With HSE06@PBE, we obtain for Na2Li2OS [R-3m] a calculated band gap of 2.9 eV.

With hybrid DFT (HSE06), we obtain for CuGaAsBr [I212121] (+2.25% shear strain between [100] and [010]) a calculated band gap of 0.9 eV.

Calculations on GeSi₅N₈ [Pm] (+2% equibiaxial strain in (001)) with GFN1-xTB (tight binding) yield a calculated band gap of 3.7 eV.

Calculations on a sheet of GeSnSe4 with hybrid DFT (HSE06) (remark: doubtful: the step to a band edge, which was taken from another method's bands, may not hold here) yield a calculated band gap of 0.9 eV.

Calculations on perite PbBiO₂Cl ((100) in-plane biaxial strain of -3%, no out-of-plane cell relaxation) with HSE06@PBE yield a calculated band gap of 2.8 eV. In the lab, PbBiO2Cl (Cmcm) shows an optical gap of 2.45 eV (at an unstated temperature, by diffuse reflectance, on a powder).

Calculations on Na2O [Fm-3m] (+3% shear strain between [001] and [110]) with r²SCAN+D3(BJ) yield a calculated band gap of 2.8 eV.

Calculations on CsLiSO [P3m1] with GW (G0W0@PBE) yield a calculated band gap of 2.4 eV.

With DFT (r2SCAN), we obtain for Sn₃SiGe₄ [R3] ((0001) in-plane biaxial strain of +2%, no out-of-plane cell relaxation) a calculated band gap of 0.0 eV.

With PBEsol0, we obtain for CaFCl [P4/nmm] a calculated band gap of 7.8 eV.

With mBJ, we obtain for CdHf₃O₄H₆ [Fm3̄m] (at a pressure of 12 GPa) a calculated band gap of 4.4 eV.

With DFT (r2SCAN), we obtain for CsCu₄S₃ [P4/mmm] a calculated band gap of 0.0 eV.

With revTPSS, we obtain for ZnMnTe₂ [Pmmm] (+1.5% equibiaxial strain in (010)) a calculated band gap of 0.0 eV. Experimentally, unstrained ZnMnTe2 (alloy, F-43m) has an optical gap of 2.0 eV (UV-vis-NIR absorption edge).

With LAK, we obtain for LiCa₂LaTi₄O₁₂ [I4/mmm] a calculated band gap of 2.7 eV.

With DFT (PBE), we obtain for Zr₄S₇Se [R3m] a calculated band gap of 0.4 eV.

With hybrid DFT (HSE06), we obtain for chalcopyrite LiInTe2 [I-42d] a calculated band gap of 2.1 eV. Measurements on it find a band gap of 1.46 eV (chalcopyrite).

Calculations on SnSi₅ [P3m1] with GW (G0W0@PBE) yield a calculated band gap of 0.5 eV.

With AM05, we obtain for Pb2SnTiSe6 [Pmm2] a calculated band gap of 0.0 eV.

With hybrid DFT (HSE06), we obtain for Hg₂STe [P4̄m2] a calculated band gap of 0.0 eV.

With PBE+D3(BJ), we obtain for 2H-WSe₂ (at a pressure of 6 GPa) a calculated band gap of 0.6 eV. In the lab, WSe2 (layer-type, P63/mmc) at ambient pressure shows a band gap of 1.2 eV.

Calculations on TiNbRu4Al2 [P4/mmm] (-1% biaxial strain in the (001) plane) with LAK yield a calculated band gap of 0.0 eV.

Calculations on α-SnO [P4/nmm] (-1.6% equibiaxial strain in (001)) with rSCAN yield a calculated band gap of 0.0 eV. As measured, unstrained SnO (P4/nmm) has a band gap of 0.7 eV (indirect, optical absorption).

With DFT (PBE), we obtain for AlIn2GaO6 [R3] (-1.5% biaxial strain in the (0001) plane) a calculated band gap of 2.0 eV.

With DFT (PBE), we obtain for Na₂CO₃ [P6₃/mmc] ((0001) in-plane biaxial strain of +4.5%, no out-of-plane cell relaxation) a calculated band gap of 3.0 eV.

Calculations on Sr₂SnTiO₆ [Pmm2] with PBE0 yield a calculated band gap of 4.4 eV.

Calculations on BP [P6₃/mmc] with hybrid DFT (HSE06) yield a calculated band gap of 0.0 eV. Experiment gives BP (F-43m) a band gap of 2.0 eV (298 K).

Calculations on MnPS3 [C2/m] (+5.4% shear strain between [010] and [100]) with PBE0 yield a calculated band gap of 3.5 eV. Experiment gives unstrained MnPS3 (C2/m) a band gap of 3.0 eV.

Calculations on Mg3Sb2 [P-3m1] (on the lattice of Mg3Bi2) with DFT (PBE) yield a calculated band gap of 0.0 eV. Experimentally, unstrained Mg3Sb2 (hexagonal, P-3m1) has a band gap of 0.82 eV.

Calculations on NaInO₂ [R3̄m] (+2% strain along [112̄0], no Poisson relaxation) with DFT (PBEsol) yield a calculated band gap of 1.9 eV. Experimentally, unstrained NaInO2 (R-3m) has a band gap of 3.9 eV (powder).

With DFT (PBE), we obtain for Ba₃NSb [Pm3̄m] (cell parameters taken from Sr₃NSb) a calculated band gap of 0.0 eV.

With PBE0@PBE, we obtain for Cd₂ZnS₂Se [I4̄m2] (-0.5% equibiaxial strain in (001)) a calculated band gap of 2.7 eV.

Calculations on cubic ZnTe with hybrid DFT (HSE06) yield a calculated band gap of 2.0 eV. Experiment gives it a band gap of 2.26 eV.

With GW (G0W0@PBEsol), we obtain for RbCl [Pm-3m] (+2.4% biaxial strain in the (110) plane) a calculated band gap of 7.5 eV. Experiment gives unstrained RbCl (NaCl type, Fm-3m) a band gap of 8.2 eV.